Simulation summary

* cubic perovskite CsF3Hg: hybrid DFT (HSE06) calculated direct band gap 4.98 eV, calculated band gap with SOC 2.32 eV
* monoclinic GeSe3Si (C2/m, #12): hybrid DFT (HSE06) calculated direct band gap 1.46 eV, calculated band gap with SOC 1.42 eV
* orthorhombic Bi2S2Se (Pnma, #62): HSE06+D3 calculated direct band gap 1.51 eV, calculated band gap with SOC 1.04 eV, ρ 7.59 g/cm3, energy above the convex hull of competing phases 0 meV per atom
* rhombohedral Ba3La4O9 (barium lanthanum oxide) (R3, #146): hybrid DFT (HSE06) calculated direct band gap 4.37 eV, calculated band gap with SOC 4.32 eV
* cubic La3GdO6 (lanthanum gadolinium oxide) (Ia-3, #206): hybrid DFT (HSE06) calculated direct band gap 4.64 eV
* scheelite-type BaMoO4 (I41/a): r2SCAN+rVV10 calculated direct band gap 4.49 eV [observed: optical gap = 4.5 eV (scheelite, powder, ball-milled 5 h at 500 rpm, crystallite size 24 nm, UV-Vis absorption)]
* rhombohedral FeNi2O6Sb (R3, #146): r2SCAN+U calculated direct band gap 2.55 eV
* triclinic AgTiF6 (silver titanium fluoride) (P-1, #2): hybrid DFT (HSE06) calculated direct band gap 2.98 eV
* rhombohedral Ca3Al2O6 (calcium aluminum oxide) (R-3m, #166): hybrid DFT (HSE06) calculated direct band gap 4.78 eV
* rutile MgF2 (P42/mnm): hybrid DFT (HSE06) calculated direct band gap 9.47 eV [observed: band gap = 12.4 eV (reflectance)]
* LiSH (Pcca): hybrid DFT (HSE06) calculated direct band gap 4.64 eV
* tetragonal MgO6Sr2W: hybrid DFT (HSE06) calculated direct band gap 4.58 eV, ρ 6.45 g/cm3, energy above the convex hull of competing phases -46 meV per atom [observed: optical gap = 3.6 eV (onset of absorption, approximate)]
* monoclinic O5SiTb2 (P21/c, #14): hybrid DFT (HSE06) (remark: 4f levels left out) calculated direct band gap 6.64 eV
* cubic Li2NiSn3O8 (lithium nickel tin oxide) (P4332, #212): DFT (r2SCAN) calculated direct band gap 2.21 eV
* monoclinic La7Ga16OsO36 (lanthanum gallium osmium oxide) (Cm, #8): hybrid DFT (HSE06) calculated direct band gap 2.28 eV
* monoclinic Li4Ni2O10Si3 (C2/c, #15): r2SCAN+U calculated direct band gap 3.67 eV